La2RuAlO6 (P4/mmm) / WC / mean density of states in a window of roughly ±0.2 eV centred on EF: 0.312 states/eV per atom / spin polarization around the Fermi energy: -21.80 % / largest atomic spin magnetic moment: 0.363 μ_B
CoNi2Cu (P2/m), -1.6% uniaxial strain along [010] / PBE / magnetization M: 0.68 μB per atom
AgYF2I2 (R3m), on the lattice of NaYF2I2 / optB88-vdW / computed minimum vertical band gap: 0.589 eV
Fe3Co4Pt (Cmmm), +2.4% uniaxial strain along [001], other dimensions held / PBEsol / average nearest-neighbor distance ⟨dNN⟩: 2.451 Å / distance from platinum to the closest atom in its first coordination shell: 2.483 Å / longest Pt bond length in the first coordination shell: 2.718 Å
Co3Pt2Si10 (I4/mmm), -1% biaxial strain in the (100) plane / r2SCAN / average volume per atom: 13.6 A^3/atom
tantalum (Fm-3m) / revPBE / mean density of states in a window of roughly ±0.2 eV centred on EF: 1.184 states/eV per atom / avg. Fermi velocity vF: 5.736 10⁵ m/s
Cu3Ni (I4/mmm), -2% uniaxial strain along [100] / r2SCAN / average volume per atom: 11.1 A^3/atom
Al6N5P (P-6m2) / PBE+D3(BJ) / harmonic mean of the directional hole effective masses: 1.609 m0
ordered Ta5Ge1.5Si1.5 (Fmm2) / PET-OMat-S (machine-learned potential) / minimum optical phonon frequency ω_min at the Γ point (imaginary modes negative): 75.51 cm^-1
RuCu (R-3m) / MACE-MPA-0 (machine-learned potential) / incompressibility: 212 GPa
Al6PAs2Sb3 (Pm) / PET-MAD-S 1.6 (machine-learned potential) / GH: 33.15 GPa / modulus of elasticity (Hill average): 83.89 GPa
In2Ga2AlN5 (C222_1), +1% uniaxial strain along [010] / CHGNet 0.3.0+D3(BJ) (machine-learned potential) / strain-induced change in total energy: 0.263 meV/atom / uniaxial stress (tension positive): 0.726 GPa
Cs2LaYZn2Te6 (C2/m), -1% uniaxial strain along [001] / PBE / average volume per atom: 38.8 A^3/atom
Ru2Ir2Co (R3m), +1.5% uniaxial strain along [0001] / BLYP / mean density of states in a window of roughly ±0.2 eV centred on EF: 1.131 states/eV per atom / spin polarization around the Fermi energy: -9.63 % / largest atomic spin magnetic moment: 1.346 μ_B
barium monosilicide (Cmcm) / PBE / mean density of states in a window of roughly ±0.2 eV centred on EF: 0.309 states/eV per atom
niobium arsenide (I4_1md) / PBEsol / incompressibility: 177 GPa; vs measured: bulk modulus 180 GPa (tetragonal, high-pressure XRD)